Calculated properties

Formula  Space group  Case  Functional  Remark  CBM depth below vacuum [eV]  experimental value
monoclinic BiSbTe3  C2/m, monoclinic  nanosheet, 2-layer slab  PBE+D3(BJ)  -  4.3  -
hexagonal tungsten disulfide  P6_3/mmc, hexagonal  nanosheet, 1 monolayer  MS2  -  3.8  WS2 (R3m): electron affinity = 3.62 eV (film, 1 layer, inverse photoemission with UPS)
CdBrI  P3m1  sheet, 2 layers  PBE+D3(BJ)  doubtful  4.3  -
monoclinic WSSe  Cm, monoclinic  nanosheet, 2-layer slab  optB88-vdW  doubtful  3.7  -
monoclinic Na2LaLuS4(010)  C2/m, monoclinic  10.1-Å-thick slab  GGA-PBE  -  2.6  -
Al2TeSe  -  neutral tellurium monovacancy (VTe) in a sheet, 36-atom simulation cell  HSE06@PBE  doubtful  3.8  -
rutile SnO2  P42/mnm  (100) surface, 11.9 Å film  GGA-PBEsol  -  6.6  SnO2 (P42/mnm): electron affinity = 4.8 eV
indium nitride(10-10)  -  12.4-Å-thick slab  RPBE  -  4.5  InN (P63mc): electron affinity = 5.8 eV
monoclinic GaAlO3(001)  -  11.2-Å-thick slab  HSE06@PBE  -  5.2  -
WRe2S3Se3  -  sheet  GGA-PBEsol  doubtful  4.3  -
monoclinic Hg3O2Cl2(001)  P2_1/c, monoclinic  12.8-Å-thick slab  GGA-PBE  doubtful: the cells may differ in a second way, such as a distortion that only some of them made, so their differences needn't come from the stated change  6.0  -
In5P2As2Sb  I-4m2  (100) surface, 8.6 Å film  LDA  -  4.2  -